Simulation summary

Ta2SrO6 [Pnma, no. 62] (on the r2SCAN structure) was studied in LC-ωPBE, where its theoretical minimum direct band gap equals 10.36 eV. Experimentally, it has a band gap of 4.4 eV (orthorhombic).
Within optB88-vdW, MnBi2Te4 [R-3m, no. 166] is found to have a theoretical band gap E_g of 0.55 eV. Experiment gives it a band gap of 0.17 eV (single crystal, 30 K, infrared interband onset).
wurtzite BeO [P63mc] was studied in MS2, where its K_0 equals 225 GPa. When it is measured, the bulk modulus is 228 GPa.
cerussite (PbCO3) was studied in r2SCAN, where its V/N equals 13.5 Å³/atom. As measured, it has a volume of 13.54 Å³/atom (diffraction).